First-principles data

AuI [P42/ncm] by optB88-vdW -> average volume per atom 33.1 Å³ per atom [experiment: volume = 32.48 Å³/atom (diffraction)]